[GW (G0W0@PBE)] hexagonal diamond Si [P63/mmc]: computed energy band gap = 0.90 eV [expt.: band gap 1.2 eV (4-layer polytype, optical transmission)]
[HSE06@PBE] thallium indium disulfide-III: computed energy band gap = 0.70 eV [expt.: TlInS2 (C2/c): band gap 2.2 eV (indirect)]